With r²SCAN+SOC, we obtain for orthorhombic Mo4 Nb1 Si1 (Amm2) (+2% uniaxial strain along [001], other dimensions held) a computed bandgap energy of 0.00 eV. Calculations on monoclinic bismuth vanadate (C2/m) with GGA-PBEsol yield an electron effective mass of 1.58 mₑ. With DFT-LDA, we obtain for fluorite-type iron disilicide (+1.2% biaxial strain in the (001) plane) a computed bandgap energy of 0.00 eV. Experimentally, unstrained FeSi2 (β, Cmce) has a band gap of 0.87 eV (pseudo-direct, approximate). Calculations on In2AlBN4 (Amm2) with GGA-PBEsol (remark: doubtful: two programs disagree under PBEsol) yield a ΔHf of -0.33 eV per atom. With r2SCAN meta-GGA, we obtain for tetragonal Al2 Gd1 Zn2 (I4/mmm) a ΔHf of -0.46 eV per atom. With r2SCAN meta-GGA, we obtain for Ge2Sn4Se5Te (P3m1) (-1.5% biaxial strain in the (11-20) plane) an out-of-plane strain ε⊥ for the (11-20) orientation of 0.824 %. With r²SCAN+D3(BJ), we obtain for triclinic As2 O1 S1 Se1 (P1) (-1.6% biaxial strain in the (010) plane) a wavenumber of the lowest-lying optical phonon at the Brillouin zone centre (negative if imaginary) of 49.78 cm⁻¹. Calculations on orthorhombic ordered Si0.5Ge0.5 (Amm2) with GFN1-xTB (tight binding) (remark: without LO-TO splitting) yield a highest phonon wavenumber at q = 0 (without LO–TO splitting) of 430 cm⁻¹. In the lab, Si0.5Ge0.5 (diamond-type random alloy, Fd-3m) shows a highest zone-centre phonon of 490 cm⁻¹ (film, 300 K, Raman scattering). Calculations on K2CsI2Br (Immm) with GGA-PBEsol yield an electron effective mass of 0.35 mₑ. With revPBE0, we obtain for palmierite-type strontium orthovanadate a computed bandgap energy of 6.18 eV. Measurements on Sr3V2O8 (R-3m) find an optical gap of 3.85 eV (rhombohedral, fundamental absorption boundary, optical absorption). Calculations on tetragonal Cd1 Cl1 Tl1 (P4/nmm) with r²SCAN+SOC yield a computed bandgap energy of 0.00 eV. With GGA-PBEsol, we obtain for monoclinic Al3 C2 N1 Ti6 (Cm) a longitudinal wave velocity of the polycrystalline aggregate of 8.527 km/s, a transverse elastic wave velocity in the polycrystal of 5.291 km/s and a θD from elastic constants of 731.8 K.